{"compound": "MoTiLi2O6", "space_group": "R3, No. 146", "method": "r2SCANh", "electronic permittivity": 4.29, "lowest optical vibration at Γ [cm⁻¹]": 212, "highest vibration at Γ, with the longitudinal shift [cm⁻¹]": 884}
{"compound": "SnFe2S4(101) surface", "space_group": "P-42m, No. 111", "method": "DFT (r2SCAN)", "surface energy [J/m2]": 0.5}
{"compound": "Sn4Ba2Te5S", "space_group": "P-3m1, No. 164", "method": "r2SCAN+rVV10", "shear modulus [GPa]": 27, "Young's modulus [GPa]": 67}
{"compound": "gallium(III) arsenate(100) surface", "space_group": "I41md, No. 109", "method": "DFT (r2SCAN)", "surface energy [J/m2]": 0.8}
{"compound": "Ta2VWRe4", "space_group": "R-3m", "method": "DFT (r2SCAN)", "formation energy [eV/atom]": -0.3}
{"compound": "HgBaKSbO6", "space_group": "I-4m2, No. 119", "method": "r2SCAN+rVV10", "formation energy [eV/atom]": -1.5}
{"compound": "SrGaO3", "space_group": "Pm-3m", "method": "DFT (r2SCAN)", "root-mean-square Fermi velocity [10⁵ m/s]": 2.32, "plasma frequency along a [eV]": 2.80, "plasma frequency along b [eV]": 2.80, "plasma frequency along c [eV]": 2.80}
{"compound": "ordered Hf0.5Ti0.5O2", "space_group": "P21212, No. 18", "method": "r2SCAN+rVV10", "volume [Å³/atom]": 11}
{"compound": "KNaGa2Te4", "space_group": "C2/c", "method": "hybrid DFT (HSE06)", "theoretical band gap [eV]": 2.1}
{"compound": "pseudobrookite-type trititanium pentaoxide", "method": "DFT (r2SCAN)", "theoretical band gap [eV]": 0.0, "observed": "Ti3O5 (C2/m): band gap 0.3 eV (single crystal, 295 K, onset of optical conductivity from polarized reflectivity)"}
{"compound": "SnZrO4", "space_group": "Pmmm, No. 47", "method": "r2SCAN, from the elastic constants", "longitudinal sound speed of a polycrystal [km/s]": 7.47, "shear sound speed of a polycrystal [km/s]": 4.01, "Debye temperature from the elastic constants [K]": 560}
{"compound": "antimony telluride iodide", "space_group": "Pnma, No. 62", "method": "HSE06 with spin-orbit coupling", "excess of the least direct gap over the band gap by HSE06 with spin-orbit coupling [eV]": 0.07, "narrowing of HSE06's band gap by spin-orbit coupling [eV]": 0.21}